compound & symmetry & case & theory & remark & result & experiment \\
\hline
4H-SnSe₂ & - & - & r2SCAN+D3(BJ) & - & volume 26 Å³ per atom & SnSe2 (P-3m1): volume = 25.74 Å³/atom (diffraction) \\
WCdSr₂O₆ & Pmmn & - & r2SCAN+D3(BJ)-ATM & - & computed band gap 3.4 eV & - \\
ZrO2 & Pca21 & +1.6% uniaxial strain along [001], other dimensions held & GGA-PBE & - & hole mass (harmonic mean over directions) 1.939 m_e; energy relative to the unstrained cell 3.009 meV/atom; uniaxial stress, positive in tension 5.660 GPa & - \\
AlCu₃Ag₄ & Pmm2 & +2% equibiaxial strain in (100) & r²SCAN & - & computed band gap 0.0 eV & - \\
MgCaLi₄Si₂ & R3m & -2% equibiaxial strain in (0001) & r²SCAN & - & density of states within about 0.2 eV of the Fermi level 0.151 states/eV per atom & - \\
Sr2FeO3F & P4/nmm & -0.5% biaxial strain in the (001) plane & GGA-PBE & - & volume 14 Å³ per atom & unstrained Sr2FeO3F (P4/nmm): volume = 13.95 Å³/atom (diffraction) \\
HgF2 & Fm-3m & - & LDA & doubtful & static dielectric constant 11 & - \\
AgMo & Cmmm & - & RPBE & - & density of states within about 0.2 eV of the Fermi level 0.714 states/eV per atom; mean Fermi velocity 5.483 10⁵ m/s & - \\
TaSiC₂ & P6₃mc & - & PET-MAD-S 1.6 (machine-learned potential) & - & shear modulus (Hill average) 109.8 GPa; Young's modulus (Hill average) 280.1 GPa; elastic constant C11 367.9 GPa; elastic constant C12 91.89 GPa; elastic constant C13 131.0 GPa; elastic constant C33 438.4 GPa & - \\
Nb₂TaZrN₄ & Pmm2 & -3% biaxial (001) strain at constant perpendicular cell length & r²SCAN & - & density of states within about 0.2 eV of the Fermi level 0.306 states/eV per atom; energy relative to the unstrained cell 51.48 meV/atom; mean in-plane stress, positive in tension -26.50 GPa & - \\
Cs4CrPtF12 & R-3m & - & PET-OMat-S (machine-learned potential) & - & bulk modulus 14 GPa & - \\
Sr2MnNiO6 & P4/mmm & - & GGA-PBEsol & - & formation energy -2.0 eV per atom & - \\